Simulation summary

DFT (r2SCAN) predicts that Li2BiSbO6 (Amm2) has a theoretical energy gap of 0.97 eV.
DFT (LDA) gives the neutral germanium vacancy in GeSb$_2$Se$_4$ (R$\bar{3}$m, rhombohedral) (28-atom cell, from the pure elements) (remark: doubtful) a formation energy of 1.08 eV.
DFT-PBE predicts that MgSiO$_3$ (magnesium metasilicate) (C2/m, monoclinic) has a static dielectric constant ε$_0$ of 14.4. Measurements on MgSiO3 (phase not stated) find a static permittivity of 6 (ceramic, at 1 MHz).
revPBE predicts that the (101) surface of Bi2O2Se (I4/mmm) (11.2 Å film) (remark: doubtful: it includes the strain energy of another functional's geometry) has an E$_{surf}$ of 0.21 J/m^2.
DFT-PBE gives an indium substitutional on magnesium in cubic perovskite cesium magnesium fluoride (25% In) a theoretical energy gap between occupied and unoccupied states of 0.000 eV.
DFT-PBE predicts that an oxygen substitutional on nitrogen in orthorhombic KCNS (1 in 8) has a theoretical energy gap between occupied and unoccupied states of 1.130 eV.
vdW-DF-C09 predicts that the neutral sulfur vacancy (site 1 of 2) in TaS$_2$ (tantalum disulfide) (R$\bar{3}$m, rhombohedral) (24-atom cell, S-rich) (remark: doubtful: it includes the strain energy of another functional's geometry) has a formation energy of 3.70 eV.
DFT-PBEsol gives a (10$\bar{1}$0)-oriented surface of wurtzite magnesium telluride (P6$_3$mc, hexagonal) (7.9 Å film) a theoretical energy gap of 2.48 eV. Experimentally, bulk MgTe (β, wurtzite, P63mc) has a band gap of 3.49 eV (direct).
DFT-PBEsol predicts that a (010)-oriented surface of ordered Sn$_{0.5}$Ge$_{0.5}$O$_2$ (P2$_1$/c, monoclinic) (4.9 Å film) has an electron affinity (EA) of 6.25 eV.
DFT-PBE gives a neutral O interstitial in 9R-ZnS (R3m) (24-atom cell, S-rich) a formation energy of 0.27 eV.
PET-OMat-S (machine-learned potential) gives a (111)-oriented surface of CaF2-type nickel disilicide (9.4 Å film) an E$_{surf}$ of 1.12 J/m^2.
DFT-PBEsol gives Al$_2$Ga$_2$CO$_4$ (Cc, monoclinic) a mean separation ⟨d⟩ between aluminum and its 4 closest neighbors of 1.836 Å and a mean separation ⟨d⟩ between gallium and its 4 closest neighbors of 1.917 Å.
DFT-PBEsol gives a sheet of In$_2$Ga$_2$SeS$_3$ (remark: doubtful) an electron affinity (EA) of 4.45 eV.
DFT (LDA) gives Sr$_2$Pt$_2$Cd (Immm, orthorhombic) an electronic DOS in a window of about ±0.2 eV centered on the Fermi energy of 0.441 states/eV per atom.
DFT-PBEsol gives the (010) surface of PdIn2 (I4/mmm) (3.7 Å film) an electron work function of 3.82 eV.
HSE06@PBE gives a (001)-oriented surface of zabuyelite (lithium carbonate) (11.5 Å film) an electron affinity (EA) of 0.72 eV.
DFT-PBEsol predicts that TiTaSi$_4$ (F222, orthorhombic) has an electronic DOS in a window of about ±0.2 eV centered on the Fermi energy of 0.260 states/eV per atom.
DFT-PBEsol predicts that a (111)-oriented surface of L12 TiCo$_3$ (4.1 Å film) has an electronic DOS in a window of about ±0.2 eV centered on the Fermi energy of 1.236 states/eV per atom, a spin polarization P close to the Fermi level of -48.60 % and a max. atomic spin moment m$_s$ of 1.218 μ_B.
DFT-PBEsol gives the neutral silicon vacancy (site 2 of 2) in Be$_4$HfTi$_3$Si$_4$ (P2/m, monoclinic) (24-atom cell, from the pure elements) a formation energy of 3.10 eV.
PET-OMat-S (machine-learned potential) predicts that CaHfNP (R3m, rhombohedral) has a shear modulus (VRH average) of 67.22 GPa, a Hill-averaged Young's modulus of 168.2 GPa, an elastic constant C$_{11}$ of 185.0 GPa, an elastic constant C$_{12}$ of 72.66 GPa, an elastic constant C$_{13}$ of 71.32 GPa and an elastic constant C$_{33}$ of 212.8 GPa.
PBE+D3(BJ) gives a sulfur substitutional on selenium (site 3 of 4) in HfSn$_3$Se$_8$ (P2/m, monoclinic) (1 in 16) a substitutional energy of -0.21 eV.
DFT (r2SCAN) predicts that a (0001)-oriented surface of trigonal tellurium (11.9 Å film) (remark: doubtful: it includes the strain energy of another functional's geometry) has an E$_{surf}$ of 0.43 J/m^2.
hybrid DFT (HSE06) gives t-hafnium oxide a theoretical widest gap in the density of states around E$_F$ of 6.300 eV and a theoretical energy gap between occupied and unoccupied states of 6.300 eV. When HfO2 (phase not stated) is measured, the band gap is 5.5 eV (bulk).
r2SCAN+rVV10 gives a vanadium substitutional on titanium in ordered Hf$_{0.5}$Ti$_{0.5}$Cl$_4$ (P2, monoclinic) (1 in 4) a total spin moment per cell of 1 μ_B and a max. atomic spin moment m$_s$ of 0.917 μ_B.
PBE+D3(BJ) predicts that 2H beta-gallium selenide has an average volume per atom of 24.5 Å³ per atom. Experimentally, it has a volume of 24.24 Å³/atom (diffraction).
DFT-PBE gives LiNbO3-type manganese metastannate (remark: not the ground state) an E$_f$ of -1.50 eV per atom.
DFT-PBE gives cubic rubidium hexabromotellurate an a-axis length of 11.09 Å, a crystal density of 3.784 g/cm^3, a mean nearest-neighbour distance of 2.998 Å and a mean separation ⟨d⟩ between rubidium and its 12 closest neighbors of 3.923 Å. In experiments on it, a = 10.774 Å (synchrotron powder X-ray diffraction).
BLYP gives a (110)-oriented surface of RhTaO$_4$ (I4$_1$md, tetragonal) (7.1 Å film) (remark: doubtful: it includes the strain energy of another functional's geometry) an E$_{surf}$ of 1.11 J/m^2.
DFT-PBE gives a (110)-oriented surface of VMnB$_8$ (P2/m, monoclinic) (4.9 Å film) (remark: doubtful) a mean nearest-neighbour distance of 1.736 Å, a film thickness t from the outermost nuclear positions of 3.188 Å and a shortest interatomic distance d$_{min}$ of 1.639 Å.
DFT (LDA) gives I substituting for Te (next to 3 Sb) in GeSb2Te4 (R3m) (1 in 16) (remark: doubtful: it includes the strain energy of another functional's geometry) a substitutional energy of -0.08 eV.
DFT (r2SCAN) gives Ca3SiN (Pm-3m) a bulk modulus of 62 GPa.
PBEsol+D3(BJ) predicts that the (11-20) surface of MgZn2S2Se (P3m1) (5.9 Å film) (remark: doubtful: it includes the strain energy of another functional's geometry) has an E$_{surf}$ of 0.86 J/m^2.